First-principles data

Q: What does HSE06 hybrid DFT give for ordered In$_{0.5}$Al$_{0.5}$N [P3m1]?
A: The calculated smallest valence-to-conduction band gap at the same k-point is 2.114 eV.
Experiment gives In0.5Al0.5N (alloy, wurtzite, P63mc) an optical gap of 2.56 eV (film, sputtered on sapphire, degenerate n-type 10^20-10^21 cm-3, Burstein-Moss shifted).

Task: estimate the GW (G₀W₀@PBE) result for ordered In$_{0.5}$Al$_{0.5}$Sb [P3m1].
Answer: calculated smallest valence-to-conduction band gap at the same k-point 1.018 eV

Task: estimate the HSE06@PBE result for TlYS$_{2}$ [R-3m].
Answer: calculated smallest valence-to-conduction band gap at the same k-point 3.307 eV

Q: What does PBE0 give for In2AlAs3 [P3m1]?
A: The calculated smallest valence-to-conduction band gap at the same k-point is 1.542 eV.

Q: What does DFT (PBEsol) give for NaCl-type strontium sulfide?
A: The calculated smallest valence-to-conduction band gap at the same k-point is 2.771 eV.
When it is measured, the smallest direct gap is 4.83 eV (NaCl structure, 2 K, at X).

Q: What does r2SCAN0 give for GaB$_{2}$N$_{2}$P [P3m1]?
A: The calculated smallest valence-to-conduction band gap at the same k-point is 3.084 eV.

Task: estimate the GW (G₀W₀@PBEsol) result for CaMg$_{2}$Bi$_{2}$ [P-3m1] (at 1 GPa).
Answer: calculated smallest valence-to-conduction band gap at the same k-point 1.142 eV

Task: estimate the rev-vdW-DF2 result for NaSrSb [P-62m] (on the lattice of NaSrAs).
Answer: calculated smallest valence-to-conduction band gap at the same k-point 0.853 eV

Q: What does DFT-LDA give for zinc-blende CdTe [F-43m] (at 4 GPa)?
A: The calculated smallest valence-to-conduction band gap at the same k-point is 0.861 eV.
Experimentally, CdTe (cubic, F-43m) at ambient pressure has a band gap of 1.45 eV.

Task: estimate the GLLB-SC result for cubic gallium phosphide (at 1 GPa).
Answer: calculated smallest valence-to-conduction band gap at the same k-point 3.108 eV
Experimentally, GaP (F-43m) at ambient pressure has a smallest direct gap of 2.88 eV.

Task: estimate the GW (G₀W₀@PBEsol) result for cubic zinc telluride (at 0.5 GPa).
Answer: calculated smallest valence-to-conduction band gap at the same k-point 2.288 eV
When ZnTe (zincblende, F-43m) at ambient pressure is measured, the band gap is 2.3 eV.

Q: What does HSE06@PBE give for stishovite (silica) [P4$_{2}$/mnm]?
A: The calculated smallest valence-to-conduction band gap at the same k-point is 7.514 eV.
Experimentally, it has an optical gap of 8.75 eV (single crystal, 290 K, optical absorption threshold).